Formula; Symmetry; System; expt.; Method; Result
(110) C6F2N10O10 surface; #14; -; -; r2SCAN+rVV10; surface energy 0.16 J/m²
CdTe; -; start: r²SCAN; band gap = 1.5 eV (bulk); G0W0@r2SCAN; "least direct gap by G0W0 from r2SCAN 1.80 eV; excess of the least direct gap over the band gap by G0W0 from r2SCAN 0.00 eV"
(110) SiTe3Tl3 surface; #2; -; -; r2SCAN+rVV10; ionization potential 4.57 eV
La2N; #166; -; -; r²SCAN; "density 6.07 g/cm³; energy above competing phases 25 meV/atom; cohesive energy 5.23 eV/atom; states at Fermi level 0.48 per eV per atom"
MgNZr3; #221; -; -; r²SCAN; net moment 0.00 μB per atom
delafossite CuO2Sm; -; -; -; the study of doping limits (r2SCAN, against HSE06's band edges); p-type doping limit above the valence-band top 0.24 eV
CaCl4Rb2; #139; -; -; r²SCAN; net moment 0.00 μB per atom
Fe3IrSc2; #194; -; -; r²SCAN; mean energy of a set of vacancies 2.68 eV
O3Rb2Ti; #64; -; -; r²SCAN; calculated band gap 4.47 eV
Bi8Mg16O36Zn; #1; NSP calculation; -; r²SCAN; energy of formation -2.01 eV per atom
F6ZnZr; #148; -; -; a hybrid's calculation of manganese's light (HSE06 ΔSCF on r2SCAN+U's structure, scaled to measurement); energy of Mn²⁺'s emission 2.19 eV
(11-20) PbPd4Sb3 surface; #187; -; -; r²SCAN; surface energy 0.81 J/m²
CaO27Sr26; #225; -; -; r2SCAN0; "density 5.02 g/cm³; energy above competing phases 4 meV/atom"
(221) CsCl-type ITl surface; #221; -; -; r2SCAN+rVV10; surface energy 0.27 J/m²
zinc-blende MgSe; F-43m; Co on Mg's site; -; the study of a defect in HSE06 (with r2SCAN+rVV10's lattice and size correction); "defect's acceptor level by HSE06, above the valence-band top 3.43 eV; defect's deepest level by HSE06, from the nearer band edge 0.23 eV"
Bi2MgSn; #122; -; -; r2SCAN+rVV10; "density 6.27 g/cm³; energy above competing phases 99 meV/atom; cohesive energy 2.62 eV/atom; states at Fermi level 0.00 per eV per atom"